DFT results

With PW91, we obtain for InGaPAs (010) [Cm, #8] (8.3 Å thick layer) an ionization potential of 5.0 eV.
Calculations on SnGeO4 (010) [Cmmm, #65] (13.1 Å thick layer) with HSE06@PBE yield an ionization potential of 8.8 eV.
Calculations on a two-dimensional (2D) nanosheet of rhombohedral tungsten disulfide (2 layers thick) with r²SCAN+rVV10 (remark: doubtful) yield an ionization potential of 5.4 eV. In the lab, WS2 (R3m) shows an ionisation energy of 5.74 eV (film, 1 layer).
With DFT (PBEsol), we obtain for InGaN2 (100) [Pmn21, #31] (8.4 Å thick layer) an ionization potential of 5.5 eV.
With DFT (PBE), we obtain for InGa2PAs2 (100) [Imm2, #44] (4.0 Å thick layer) an ionization potential of 5.1 eV.
Calculations on a neutral Mo vacancy in a sheet of MoS2 (under -2.4% of biaxial strain in its plane, 36-atom cell) with RPBE yield an ionization potential of 5.3 eV.
Calculations on the (11-20) surface of Ga5N2P2As [R3m] (7.2 Å film) with DFT-LDA yield an ionization potential of 5.4 eV.
Calculations on the (11-20) surface of hexagonal Li3P [P63/mmc] (4.2 Å film) with HSE06@PBE yield an ionization potential of 3.6 eV.
Calculations on the (010) face of sinoite (disilicon dinitride oxide) (11.1 Å thick layer) with DFT (PBEsol) yield an ionization potential of 6.6 eV.
With PBE+D3(BJ), we obtain for Ga3Al2PAs4 (11-20) [R3m, #160] (6.0 Å thick layer) an ionization potential of 5.2 eV.
With PBE+D3, we obtain for the (100) surface of Mg2CdHg2S5 [I-4m2] (8.2 Å film) (remark: doubtful: the cells may differ in a second way, such as a distortion that only some of them made, so their differences needn't come from the stated change) an ionization potential of 5.7 eV.
Calculations on magnesium metavanadate (110) [C2/m, #12] (12.7 Å thick layer) with DFT (PBE) yield an ionization potential of 7.3 eV.
Calculations on the (110) surface of Ba2ZnMoO6 [Fm-3m] (11.6 Å film) with DFT (PBEsol) yield an ionization potential of 5.2 eV.
With PBEsol+D3, we obtain for Ga2PAs (100) [C2/m, #12] (19.7 Å thick layer) an ionization potential of 4.6 eV.
Calculations on the (100) surface of Ga2Al3As5 [I-4m2] (8.1 Å film) with rSCAN yield an ionization potential of 5.5 eV.
With r2SCAN meta-GGA, we obtain for N on the O site (N_O) in a sheet of thallium(I) oxide (sublattice concentration 1/12) an ionization potential of 4.8 eV.